Calculated properties

Compound; Symmetry; Case; Theory; Remark; Result; measured
ordered Ta0.5Nb0.5N; P-62m, #189; -; HSE06; -; DOS near EF (about ±0.4 eV) 0.030 states/eV per atom; -
MgHfBi; P4/nmm; (100) surface, 4.3 Å film; LDA; -; E_vac − EF 4.1 eV; -
Ba6Pd2Zn; -; film, in (11-20) orientation,, film thickness ~8 Å, plane indexed on the ordered lattice; HSE12+SOC; -; calculated band-gap energy 0.0 eV; -
Fe4CoNi3B4; Amm2, #38; H_{i}^×, pure-element reservoirs, 36-atom supercell; PET-OMat-S (machine-learned potential); -; defect formation enthalpy ΔHf 0.4 eV; -
Be2Zn3SSe4; I-4m2, #119; -; HLE16; -; electron effective mass m* 0.25 mₑ; -
Hf2PdCu; P4/mmm, #123; (110) surface, d_slab = 9.2 Å; r2SCAN; -; E_vac − EF 4.0 eV; -
ScVCr2O6; R3, #146; Vac_{Sc}^×, 40-atom supercell; HISS; -; "calculated widest band gap in the vicinity of the Fermi level 3.560 eV; calculated ε(lowest unoccupied) − ε(highest occupied) 3.560 eV; cell spin magnetic moment 19 μB; maximum local spin moment 2.629 μB"; -
TlCuF3; I4/mcm, #140; V_{Tl}^×, 30-atom supercell; r2SCAN; -; "average outward movement of the atoms coordinating the defect site 0.021 Å; maximum change in position of a host atom 0.154 Å"; -
Sr3GaO; Pm-3m; -; PBEsol; -; atomic volume 26 Å^3/atom; -
ordered MoSe1.5Te0.5; -; I_{Se} (site 2 of 3) in a sheet, on 1 of 18 sublattice sites; PBEsol; doubtful; E_vac − EF 4.1 eV; -
AgCuS6; C2/m, #12; isolated sheet, layer count 2; r2SCAN+D4; -; E_vac − EF 5.2 eV; -
cubic Li2S; -; -; optB88-vdW; -; atomic volume 16 Å^3/atom; volume = 15.62 Å³/atom (diffraction)
Cu3Si2; R-3m, #166; -; LDA; -; DOS near EF (about ±0.4 eV) 0.280 states/eV per atom; -
Sb3Te2Se2; C2/m, #12; (110) surface, d_slab = 12.2 Å; HISS; -; DOS near EF (about ±0.2 eV) 0.208 states/eV per atom; -
ordered Mg0.5Zn0.5S0.75Te0.25; Cm, #8; -; HSE06; doubtful; direction-averaged hole mass mh (harmonic mean) 0.460 mₑ; -
Mg2Zr2PdAuIn2; P-4m2, #115; -; PBEsol; -; atomic volume 19 Å^3/atom; -